First-principles data

2-MnP4 | DFT (r2SCAN) | mean Bader effective charge QB of Mn: 0.57 e | mean Bader effective charge QB of P: -0.14 e
NaAgMnTe3 (P21/m) | r2SCAN+rVV10 | density of states at the Fermi level: 0.32 per eV per atom
SbH2Cl6 (C2/c) | r2SCAN+rVV10 | mean Sb Bader volume: 15.9 Å^3 | mean H Bader volume: 4.2 Å^3 | mean Cl Bader volume: 31.3 Å^3
Be4P6S18 (No. 12) | r2SCAN+rVV10 | shortest P–S distance: 2.00 Å | shortest Be–S distance: 2.08 Å
Y10NiCd3 (P63/mmc) | DFT (r2SCAN) | EFG Vzz (Ni): 10.3 ×10²¹ V/m² | EFG asymmetry (Ni): 0.00 | modulus of the nickel nuclear quadrupole coupling e²Qq/h: 40.2 MHz | highest pure quadrupole resonance frequency of nickel: 20.1 MHz | EFG Vzz (Cd): 5.86 ×10²¹ V/m² | EFG asymmetry (Cd): 0.32
AgO7P2V (No. 14) | r2SCAN+U | number of electrons in occupied 2p states per O atom: 5.0 | normalized first moment of the occupied O 2p projected density of states about the VBM: -4.71 eV
Cu5MgZn2 (No. 123) | DFT (r2SCAN) | nearest-neighbour spacing d(Cu–Cu): 2.49 Å | shortest Cu–Zn distance: 2.49 Å | shortest Mg–Cu distance: 2.61 Å
CaFe2Al9 (P6/mmm) | DFT (r2SCAN) | average spin moment per Fe atom including induced moments: 0.79 Bohr magnetons
Ca3Cl8In2 (No. 12) | r2SCAN+rVV10 | V/N: 31 Å³/atom
LiIrAl2 (Fm-3m) | DFT (r2SCAN) | shortest Ir–Al distance: 2.60 Å | shortest Li–Al distance: 2.60 Å
AcFeH6Na (No. 156) | hybrid DFT (HSE06) | calculated band gap Eg: 2.9 eV
Ge2La6Se3Si (No. 12) | r2SCAN+rVV10 | formation energy per atom: -1.6 eV atom⁻¹
Al3Ge2Y3Zn (No. 189) | DFT (r2SCAN) | formation energy per atom: -0.7 eV atom⁻¹
CaY2 (No. 164) | DFT (r2SCAN) | imaginary part of the interband dielectric function at 0.5 eV: 60 | imaginary part of the interband dielectric function at 0.75 eV: 34 | imaginary part of the interband dielectric function at 1 eV: 29 | imaginary part of the interband dielectric function at 1.25 eV: 24 | imaginary part of the interband dielectric function at 1.5 eV: 22 | imaginary part of the interband dielectric function at 2 eV: 13
monoclinic InSe | hybrid DFT (HSE06) | calculated band gap Eg: 1.6 eV; vs experiment: InSe (rhombohedral, R3m): band gap = 1.32 eV (indirect)
Fe6Ni5Pd (No. 65) | DFT (r2SCAN) | C11: 234 GPa | C12: 179 GPa | C13: 153 GPa | C22: 235 GPa | C23: 151 GPa | C33: 296 GPa
BaMg2Ir (Cmcm) | DFT (r2SCAN) | bulk modulus B: 41 GPa
C11H10N2O5S (No. 2) | hybrid DFT (HSE06) | calculated band gap Eg: 5.3 eV
CuO5SrTe (No. 15) | DFT (r2SCAN) | hole effective mass at 18° from the c* axis: 2.8 m0 | hole effective mass at 18° from the a axis: 29 m0 | mh* along b: 48 m0
HfMnFe4 (F-43m) | DFT (r2SCAN) | unscreened free-carrier plasma energy ħω_p: 3.39 eV | lowest plasmon energy ħω_pl: 9.51 eV | Q_LSP (−ε′/ε″) at 633 nm: 0.08 | solar absorptivity of the opaque material: 39 % | VLT (10 nm film): 18 % | absorptive part ε2 of the interband dielectric function averaged from 800 to 2500 nm: 49
BeTe (No. 166) | hybrid DFT (HSE06) | calculated minimum direct energy gap: 3.47 eV | calculated energy gap including spin-orbit interaction: 2.21 eV | calculated minimum direct band gap with spin-orbit coupling: 3.14 eV; vs experiment: BeTe (zinc blende, F-43m): smallest direct gap = 4.1 eV (300 K, optical reflection); BeTe (zincblende, F-43m): band gap = 2.7 eV
Li3Pb (Fm-3m) | DFT (r2SCAN) | ε1 at 633 nm: -1.9 | imaginary part of the dielectric function at 633 nm: 1.2
MgPd9Te2 (No. 123) | DFT (r2SCAN) | formation energy per atom: -0.3 eV atom⁻¹
IrNb6Ru5 (No. 8) | DFT (r2SCAN) | plasma frequency: 3.56 eV | square root of the mean-square Fermi velocity: 4.00 ×10⁵ m/s | ρ0 × λ: 17.8 ×10⁻¹⁶ Ω m² | minimum plasma frequency: 2.80 eV | largest intraband plasma frequency: 4.51 eV | product of resistivity and electron mean free path along the most favourable axis: 11.2 ×10⁻¹⁶ Ω m²
S2Sc2Se (No. 71) | r2SCAN shifted to the HSE06 gap | RI at 589 nm (along a): 3.09 | real part of the refractive index for E ∥ b at 589 nm: 2.81 | real part of the refractive index for E ∥ c at 589 nm: 2.97
CaPb2Se4Sn (No. 10) | r2SCAN+rVV10 | formation energy per atom: -1.0 eV atom⁻¹
MoNbZr (No. 74) | DFT (r2SCAN) | plasma frequency: 4.51 eV | square root of the mean-square Fermi velocity: 4.01 ×10⁵ m/s | ρ0 × λ: 10.8 ×10⁻¹⁶ Ω m² | minimum plasma frequency: 4.21 eV | largest intraband plasma frequency: 4.99 eV | product of resistivity and electron mean free path along the most favourable axis: 9.36 ×10⁻¹⁶ Ω m²
Mn3P4 (No. 12) | DFT (r2SCAN) | ρλ along the worst axis: 37.8 ×10⁻¹⁶ Ω m²
PtRhSnTi (No. 119) | DFT (r2SCAN) | imaginary part of the interband dielectric function at 0.5 eV: 50 | imaginary part of the interband dielectric function at 0.75 eV: 38 | imaginary part of the interband dielectric function at 1 eV: 27 | imaginary part of the interband dielectric function at 1.25 eV: 26 | imaginary part of the interband dielectric function at 1.5 eV: 23 | imaginary part of the interband dielectric function at 2 eV: 21
Al2S4Zn (No. 227) | DFT (r2SCAN) | bulk modulus B: 95 GPa
LaMgCu10 (Pmmm) | DFT (r2SCAN) | ρλ along the worst axis: 17.6 ×10⁻¹⁶ Ω m²
FrRb3H4 (I4/mmm) | r2SCAN+rVV10 | electron mass m* in the basal (ab) plane: 0.50 m0 | electron effective mass along the c axis: 0.49 m0